DFT results

Task: estimate the r2SCAN+U result for KBaFeO3 (Cmce).
Answer: density 4.33 g/cm³ and energy above competing phases -44 meV/atom

Q: What does HSE06 (on a learned potential's structures, which DFT didn't relax again where its forces were small, with any size correction from that potential's own relaxations, and in HSE06's lattice) give for geikielite (MgTiO₃) (R3̄) (remark: here with no correction for the supercell's size)?
A: The migration barrier for O by vacancies along the easiest path, by HSE06 is 0.75 eV.

Q: What does the study of a defect in HSE06 (with r2SCAN's lattice and size correction) give for a Sc atom occupying a Ba lattice site in Ba₂Ti₃O₈ (C2/m)?
A: The defect's donor level by HSE06, below the conduction-band bottom is 0.72 eV and the defect's deepest level by HSE06, from the nearer band edge is 0.72 eV.

Task: estimate the r²SCAN result for HfBi (Cmcm).
Answer: formation energy -0.25 eV/atom

Q: What does r²SCAN give for CaTi₃O₇ (Pnma)?
A: The bulk modulus is 47 GPa.

Q: What does r2SCAN+rVV10 give for cubic Mg₂Si?
A: The shear modulus is 51 GPa and the Young's modulus is 120 GPa.
In the lab, it shows a shear modulus of 47.6 GPa (single crystal, isotropic average of measured single-crystal elastic constants) and a Young's modulus of 120 GPa (antifluorite).

Task: estimate the r²SCAN result for La₂(SeO₃)₃ (Pnma).
Answer: bulk modulus 62 GPa

Q: What does r2SCAN+rVV10 give for the (130) facet of Zr₄GaC₂ (Cmcm)?
A: The work function is 3.80 eV.

Task: estimate the r²SCAN result for Ti3Fe2Be (P4/mmm).
Answer: bulk modulus 177 GPa

Q: What does PBEsol give for Zr₄Rh₂N (Fd3̄m)?
A: The volume is 16.5 Å³/atom.

Task: estimate the r2SCAN+rVV10 result for Nd₃S₂I₅ (Pnma).
Answer: shear modulus 14 GPa and Young's modulus 37 GPa

Task: estimate the HSE06 result for LiSbO3 (Pnna).
Answer: theoretical band gap 4.28 eV